First-principles data

HSE06 predicts that BiNa2Cs (No. 59) (keeping the RbNa2Bi lattice) has a computed lowest direct band-gap energy E_dir of 0.667 eV.

HSE06 predicts that AlWS4 (No. 12) has a computed lowest direct band-gap energy E_dir of 1.120 eV.

GW (G₀W₀@r2SCAN) gives BiN2F5 (No. 71) ((100)-plane biaxial strain: -1.5%) a computed lowest direct band-gap energy E_dir of 6.569 eV.

HSE06 gives Cd3MgS2Se2 (No. 166) a computed lowest direct band-gap energy E_dir of 1.195 eV.

SCAN predicts that SnGeSSe (No. 11) ((001)-plane biaxial strain: -1%) has a computed lowest direct band-gap energy E_dir of 0.965 eV.

DSH gives SiC2N4 (No. 224) (ε_biax = +3% in the (001) plane, all other strains zero) (remark: doubtful: the step to a band edge, which was taken from another method's bands, may not hold here) a computed lowest direct band-gap energy E_dir of 7.477 eV.

MGGAC predicts that M'-YTaO4 (P2/c) (+3.6% shear strain between [010] and [001]) has a computed lowest direct band-gap energy E_dir of 5.108 eV. As measured, unstrained YTaO4 (C2/c) has a band gap of 5.0 eV (transmittance).

HSE06@PBE predicts that CdZn4SeTe4 (Cm) (+3.6% shear strain between [0001] and [1-100]) has a computed lowest direct band-gap energy E_dir of 1.066 eV.